Rb3W2Co4As6 (space group I4/mmm)
functional: DFT (r2SCAN)
remark: the magnetic order is undecided
largest atomic moment: 0.58 μB
magnetisation: 0.00 T
size of the spin polarisation at Fermi level: 0.0 %
lead of parallel spins over the best other order: -3.6 meV per magnetic atom

Sr2FeO4 (space group I4/mmm)
functional: r²SCAN+U
remark: the magnetic order is undecided
largest atomic moment: 3.48 μB
magnetisation: 0.50 T
size of the spin polarisation at Fermi level: 100 %
lead of parallel spins over the best other order: 3 meV per magnetic atom
experiment: ordered moment 2.65 μB (for Fe, 1.8 K, neutron powder diffraction)

CuMoO4 (space group I-4)
functional: r²SCAN+U
largest atomic moment: 0.67 μB
magnetisation: 0.12 T
lead of parallel spins over the best other order: 2 meV per magnetic atom

PrTiGe (space group P4/nmm)
functional: DFT (r2SCAN)
remark: 4f moments left out
largest atomic moment: 0.76 μB
size of the spin polarisation at Fermi level: 10 %

AcUO4 (space group C2/m)
functional: DFT (r2SCAN)
remark: the magnetic order is undecided
largest atomic moment: 0.89 μB
magnetisation: 0.13 T
lead of parallel spins over the best other order: 0.0 meV per magnetic atom

YZrSb (space group I4/mmm)
functional: DFT (r2SCAN)
remark: the magnetic order is undecided
largest atomic moment: 0.10 μB
magnetisation: 0.06 T
size of the spin polarisation at Fermi level: 26 %
lead of parallel spins over the best other order: 0.0 meV per magnetic atom

β-MnO2 (space group P42/mnm)
functional: DFT (r2SCAN)
largest atomic moment: 2.39 μB
magnetisation: 0.00 T
lead of parallel spins over the best other order: -59 meV per magnetic atom
experiment: ordered moment 2.34 μB (for Mn)

CuSnF6 (space group P-1)
functional: DFT (r2SCAN)
largest atomic moment: 0.80 μB
magnetisation: 0.00 T
lead of parallel spins over the best other order: -1 meV per magnetic atom